Computed values

Calculations on ThCr2Si2-type BaPd2As2 with vdW-DF-cx yield a longitudinal speed of sound of 4.03 km/s, a transverse speed of sound of 2.14 km/s and a Debye temperature of 258 K. Experimentally, BaPd2As2 (ThCr2Si2-type tetragonal, I4/mmm) has a Debye temperature of 144 K (single crystal, calorimetric, specific heat).

Calculations on L12 YPd3 (space group No. 221) with BLYP yield a volume of 19 Å³ per atom. As measured, YPd3 (Pm-3m) has a volume of 16.83 Å³/atom (diffraction).